Within SevenNet-l3i5 (machine-learned potential), Mg2HgZnO4 (P4mm) is found to have a K_0 of 111 GPa. In5PAs2Sb2 (R3m) was studied in PET-MAD-S 1.6 (machine-learned potential), where its K_0 equals 51 GPa. Within SevenNet-0 (machine-learned potential), CSiO4 (F-43m) is found to have a K_0 of 195 GPa. Within PET-OMAD-S (machine-learned potential), YScInN3 (I4mm) is found to have a K_0 of 170 GPa. ordered W0.25Mo0.75N (C2/m) was studied in DFT-PBE, where its K_0 equals 354 GPa. Within SevenNet-0 (machine-learned potential), TaNb5C3N3 (Cm) is found to have a K_0 of 296 GPa. Na6ZnGe2 (C2/m) was studied in PET-OMAD-S (machine-learned potential), where its K_0 equals 19 GPa. GaAl4As5 (I-4) was studied in GFN1-xTB (tight binding), where its K_0 equals 64 GPa. Within PBE+D3(BJ), TiSeS (P-3m1) is found to have a K_0 of 45 GPa. LaScTa2O8 (Cm) was studied in SevenNet-0 (machine-learned potential), where its K_0 equals 88 GPa. Experiment gives AgGaSe2 (I-42d) a bulk modulus of 65 GPa (chalcopyrite). Within PET-MAD-S 1.6 (machine-learned potential), chalcopyrite AgGaSe2 is found to have a K_0 of 53 GPa. GaAl2As3 (P3m1) (on the lattice of GaAl2P3) was studied in DFT-PBEsol, where its K_0 equals 115 GPa. When GaP (F-43m) is measured, the bulk modulus is 88.7 GPa. wurtzite GaP was studied in PBEsol+D3(BJ), where its K_0 equals 86 GPa. Within DFT-PBEsol, LiZnN (P21/c) is found to have a K_0 of 77 GPa. ScInN2 (C2) was studied in PET-OMAD-S (machine-learned potential), where its K_0 equals 179 GPa. Cd2SnSe3 (P-3m1) was studied in DFT-PBE, where its K_0 equals 56 GPa. Within MACE-MPA-0 (machine-learned potential), InGa3As3Bi (Amm2) is found to have a K_0 of 49 GPa. V2Al (P4_2/mnm) was studied in PET-OMat-S (machine-learned potential), where its K_0 equals 147 GPa. Within SevenNet-l3i5 (machine-learned potential), InGaAl2As2Sb2 (Cc) is found to have a K_0 of 53 GPa. Sn6SeTe5 (P2/m) was studied in PET-OMAD-S (machine-learned potential), where its K_0 equals 47 GPa. Zr4S5Se3 (Cm) was studied in SevenNet-0 (machine-learned potential), where its K_0 equals 30 GPa. When NbN (hexagonal epsilon-NbN, P63/mmc) is measured, the bulk modulus is 373.3 GPa (ceramic, 300 K, ultrasonic interferometry). NbN (I41md) was studied in PET-MAD-S 1.6 (machine-learned potential), where its K_0 equals 298 GPa. Within PET-OMAD-S (machine-learned potential), BaLaAl8 (Cmmm) is found to have a K_0 of 57 GPa. WZn3 (Pm-3m) was studied in SevenNet-0 (machine-learned potential), where its K_0 equals 141 GPa. Within PET-MAD-S 1.6 (machine-learned potential), Hg6S3Se2Te (P3m1) is found to have a K_0 of 48 GPa. Experiment gives Sn (Fd-3m) a bulk modulus of 43 GPa (diamond cubic (alpha)). α-Sn (Fd-3m) was studied in PET-OMAD-S (machine-learned potential), where its K_0 equals 42 GPa. Within PET-MAD-S 1.6 (machine-learned potential), ordered InP0.5Sb0.5 (R3m) is found to have a K_0 of 51 GPa. HfTa5C6 (P-3m1) was studied in PET-OMAD-S (machine-learned potential), where its K_0 equals 294 GPa. CsLuCl4 (R-3m) was studied in DFT-PBEsol, where its K_0 equals 29 GPa. In experiments on CdS (greenockite, P63mc), the bulk modulus is 60.7 GPa (single crystal, 298 K, adiabatic, constant electric field). zinc-blende CdS (F-43m) was studied in PET-OMAD-S (machine-learned potential), where its K_0 equals 60 GPa. Within GFN1-xTB (tight binding), NbW3S7Se (P3m1) is found to have a K_0 of 59 GPa. In the lab, MoB2 (R-3m) shows a bulk modulus of 314 GPa (powder, synchrotron XRD in diamond anvil cell to 24.1 GPa). MoB2 (P6_3/mmc) was studied in PET-OMat-S (machine-learned potential), where its K_0 equals 308 GPa.